Simulation summary

GFN1-xTB (tight binding) predicts that fluorite-type NiSi₂ has a mean atomic volume of 15.0 Å³ per atom. Experiment gives it a volume of 13.17 Å³/atom (diffraction).
MACE-MPA-0 (machine-learned potential) predicts that LaAgO2 [R-3m] has a mean atomic volume of 20.0 Å³ per atom.
PET-MAD-S 1.6 (machine-learned potential) predicts that WMo [Imma] (-1.2% uniaxial strain along [010]) has a mean atomic volume of 15.8 Å³ per atom.
DFT (PBE) gives PbMgCa₂Ge₂ [P4̄m2, no. 115] (P4̄m2 chemical order, 100% hetero-pairs) a mean atomic volume of 28.5 Å³ per atom.
MACE-MPA-0 (machine-learned potential) gives Ta₃SbO₁₀ [Pm, no. 6] (remark: doubtful) a mean atomic volume of 14.2 Å³ per atom.
PET-OMat-S (machine-learned potential) predicts that ordered CoSi₀.₂₅Ge₀.₇₅ [Pm, no. 6] has a mean atomic volume of 12.9 Å³ per atom.
PET-MAD-S 1.6 (machine-learned potential) gives ordered Cd₀.₆Hg₀.₂Mg₀.₁Zn₀.₁Te [Pm, no. 6] (biaxial ε_∥ = +1%, (001) plane) a mean atomic volume of 34.8 Å³ per atom.
PET-MAD-S 1.6 (machine-learned potential) gives SnTiO2Se [Pmm2] (at 15 GPa) a mean atomic volume of 14.5 Å³ per atom.